Simulation summary

AlGeSe [R-3m] (with the lattice vectors of AlGeTe) was studied in HSE06+D3(BJ), where its calculated bandgap equals 1.05 eV.
SrPtGe3 [I4mm] ([001] axis strained uniaxially by +1.2%) was studied in PBEsol (remark: without LO-TO splitting), where its maximum zone-center phonon frequency (no LO-TO splitting) equals 228 cm⁻¹.
Within r²SCAN+SOC, ordered InAs0.2Sb0.8 [R3m] is found to have a density of states within about 0.2 eV of the Fermi energy of 0.024 states/eV per atom.
CdInPSe [R3m] (uniaxial [0001] strain of -4.5%, laterally clamped) was studied in PET-OMAD-S (machine-learned potential), where its strain-induced change in total energy equals 18.03 meV atom⁻¹ and its tension-positive uniaxial stress equals -4.881 GPa.
CsCl-type CaPd [Pm-3m] was studied in r²SCAN, where its cell volume per atom equals 21.7 Å³/atom.
Measurements on unstrained MgSiP2 (chalcopyrite, I-42d) find a band gap of 2.03 eV (298 K, pseudodirect, E perpendicular to c, photoconductivity). Within TASK, chalcopyrite MgSiP2 [I-42d] (+1% uniaxial strain along [110]) is found to have a calculated direct band gap of 2.106 eV.
Within HSEsol, Cu2ZrTe3 [C2/m] (under 2 GPa) (remark: doubtful) is found to have a calculated bandgap of 0.21 eV.
Within PBEsol, Lu4CS2 [Cmmm] is found to have a room-temperature resistivity of 24.2 micro-ohm cm.
Within MACE-MPA-0 (machine-learned potential), Ta2BeCo3 [R-3m] (on the lattice of Ta2BeNb3) is found to have a minimum optical phonon frequency ω_min at the Γ point (imaginary modes negative) of -29.30 cm⁻¹.
Ge2SiC [Pmm2] (-1.5% (001) biaxial strain) was studied in PBEsol (remark: doubtful: the k-mesh, or the interpolation on it, may be too coarse), where its strain-induced change in total energy equals 4.148 meV atom⁻¹ and its mean biaxial stress (tension positive) equals -2.905 GPa.
L12 FeCu3 [Pm-3m] was studied in SevenNet-0 (machine-learned potential) (remark: not the ground state), where its bulk modulus B_0 equals 135 GPa.
Experimentally, unstrained WS2 (P63/mmc) has a volume of 17.68 Å³/atom (diffraction). 2H-tungsten disulfide [P63/mmc] ([1-100] axis strained uniaxially by +2%) was studied in GFN1-xTB (tight binding) (remark: doubtful: it relaxed to a cell whose proportions differ from the given one's by over 8%), where its cell volume per atom equals 17.3 Å³/atom.
ZrAuPb [P-6m2] was studied in HSE06, where its cell volume per atom equals 21.7 Å³/atom.
Within WC, NbCo4Ag [F-43m] is found to have a net magnetization of 0.50 μ_B/atom.
CdMg2Te3 [Cc] was studied in mBJ, where its calculated bandgap equals 2.79 eV.
CuNb2Sb3 [P-4m2] was studied in HSE06, where its calculated bandgap equals 0.00 eV.